Calculated properties

[r²SCAN] MgZnGeS4 (I-4), +2.4% uniaxial strain along [110]: calculated direct band gap = 2.803 eV
[r2SCAN+SOC] GaIn₆As₃Sb₄ (Cm), pressure: 2 GPa (remark: doubtful: the gap is so narrow that the bands may be crossed or inverted): calculated direct band gap = 0.042 eV
[HSE] cubic strontium fluoride (Fm3̄m), [001], [110] shear strain component = +3%: calculated direct band gap = 9.088 eV
[rev-vdW-DF2] Sr2TeBr2 (R-3m), +2.25% uniaxial strain along [0001], other dimensions held: calculated direct band gap = 2.891 eV
[r²SCAN] bismuth trisulfide (P4̄2₁c): calculated direct band gap = 1.551 eV [observed: Bi2S3 (Pnma): smallest direct gap 1.7 eV (electrodeposited film)]
[LDA] thallium(I) hexafluorophosphate (R3̄): calculated direct band gap = 6.013 eV
[GGA-PBEsol] In₂ScYN₄ (I4/mmm) (remark: doubtful: the gap is so narrow that the bands may be crossed or inverted): calculated direct band gap = 0.162 eV
[DD-RSH-CAM] ordered Ga₀.₂₅Al₀.₇₅P₀.₂₅Sb₀.₇₅ (Pm): calculated direct band gap = 1.090 eV
[DD-RSH-CAM] Zn₂MgO₃ (I4̄m2): calculated direct band gap = 4.678 eV [observed: Zn2MgO3 (alloy, P63mc): band gap 3.99 eV (film, optical transmission)]
[BEEF-vdW] ZnSnSe₂ (Cm): calculated direct band gap = 1.371 eV
[HSE] Pt₃ZrS₈ (P3̄m1): calculated direct band gap = 1.611 eV, reciprocal of the direction-averaged inverse hole effective mass = 1.439 m₀
[HLE17] Ga₂Mg₂S₃Te₂ (P3̄m1): calculated direct band gap = 2.428 eV
[vdW-DF-C09] 8H-zinc(II) sulfide (P6₃mc), (112̄0) biaxial strain, ε = +1.6%: calculated direct band gap = 2.051 eV [observed: unstrained ZnS (8H, P63mc): band gap 3.83 eV]
[RS-DDH] Cs2NaLuCl6 double perovskite (Fm-3m): calculated direct band gap = 8.261 eV
[r²SCAN] PbLaO₂Br (I4mm), (001) biaxial strain, ε = +2%: calculated direct band gap = 3.515 eV
[LDA] ordered Mg₀.₂₅Zn₀.₇₅Se₀.₇₅Te₀.₂₅ (R3m): calculated direct band gap = 0.629 eV
[LDA] anatase hafnium dioxide, pressure: 3 GPa: calculated direct band gap = 4.628 eV [observed: HfO2 (monoclinic, P21/c) at ambient pressure: smallest direct gap 5.61 eV (powder, 300 K, diffuse reflectance)]
[HSE] Bi₂Sr₂O₇ (Imma), (010) biaxial strain, ε = +1%: calculated direct band gap = 1.803 eV, E(ε) − E(0) = 1.915 meV atom⁻¹, direction-averaged in-plane stress σ_ip (positive for tension) = 2.039 GPa
[DSH] NbLi₃S₃Te (R3m), (0001) biaxial strain, ε = +2%: calculated direct band gap = 4.644 eV
[GGA-PBEsol] Rb2BaSn2Te4 (C2/m): calculated direct band gap = 0.663 eV
[HSE] ordered PbSe₀.₅S₀.₂₅Te₀.₂₅ (Cm): calculated direct band gap = 0.931 eV
[r²SCAN] HfK₂Cl₄Br₂ (I4/m), keeping the Rb₂HfCl₄Br₂ lattice: calculated direct band gap = 4.245 eV
[r2SCAN0] WO3 (P4/nmm), +4.5% shear strain between [001] and [110]: calculated direct band gap = 2.792 eV, E(ε) − E(0) = 5.573 meV atom⁻¹, shear stress component = 2.902 GPa [observed: unstrained WO3 (P21/c): smallest direct gap 3.5 eV (direct optical gap, photoelectrochemical)]
[HSE] K2NiF4-type rubidium tetrafluorozincate (I4/mmm): calculated direct band gap = 7.740 eV